Computed values

Crystal	Symmetry	Functional	Remark	Result	experiment
CdP$_{4}$	P2$_{1}$/c	AM05	-	cell volume per atom 20 Å^3/atom	volume = 20.67 Å³/atom (diffraction)
AgVO$_{2}$(IO$_{3}$)$_{2}$	Pccn	B3LYP	it relaxed far from the starting structure	ΔH$_{f}$ -0.8 eV per atom	-